Simulation summary

PBEsol run on MnRh2Ti (#123), lattice fixed to that of TiMnCo2 finished: net magnetic moment = 1.0 μB per atom
MACE-MPA-0 (machine-learned potential) run on ZrHfSiGe (Pmmm) finished: lowest optical phonon at the zone centre (negative if imaginary) = 70.91 cm⁻¹
rVV10 run on Hf3Se8Ti, atomically thin sheet finished: ionization potential = 5.5 eV
r2SCAN+D3(BJ) run on C6H18SSi2 (#15), external pressure of 8 GPa finished: volume = 7 Å³ per atom [lab value: C6H18SSi2 (C2/c) at ambient pressure: volume 10.43 Å³/atom (100 K, diffraction)]
LAK run on CCuNTe (#186) finished: volume = 25 Å³ per atom
BLYP run on NiSe2 (nickel diselenide) (#12), (001) plane strained biaxially by +1.2% finished: density of states within about 0.2 eV of the Fermi level = 0.554 states/eV per atom
PET-MAD-S 1.6 (machine-learned potential) run on KNaCu2TeSe (P-3m1), +3.6% shear strain between [11-20] and [1-100] finished: energy relative to the unstrained cell = 3.194 meV/atom, shear stress = 1.167 GPa
LDA run on CuMoNi2 (#123) (remark: doubtful: it includes the strain energy of another functional's geometry) finished: formation energy = 0.0 eV per atom
HSE06 run on AgCo4Ni3 (#156) (remark: doubtful: the cell isn't fully relaxed) finished: density of states within about 0.2 eV of the Fermi level = 0.317 states/eV per atom, spin polarisation near the Fermi level = -28.74 %, largest spin moment on one atom = 2.210 μB
rVV10 run on Ti2SiPTe2 (P-4m2) finished: formation energy = -0.6 eV per atom
DD-RSH-CAM run on AlInSe3 (#36), +3% (010) biaxial strain, out-of-plane dimension fixed finished: calculated band gap = 2.1 eV
PET-OMAD-S (machine-learned potential) run on BiIn2P (#122) finished: volume = 31 Å³ per atom
r2SCAN0 run on SrZrO3 (strontium zirconate) (#63), +5.4% shear deformation between [100] and [001] finished: calculated band gap = 6.1 eV
r2SCAN run on Cu4O6SnZr (#8) finished: formation energy = -1.3 eV per atom
PBEsol run on wurtzite-stannite Cu2ZnGeS4 (Pmn21), +1.6% uniaxial strain along [010], other dimensions held finished: mean electron effective mass = 0.12 electron masses
LDA (VWN) run on Br4Li2Mg (#65) finished: calculated smallest direct gap = 4.303 eV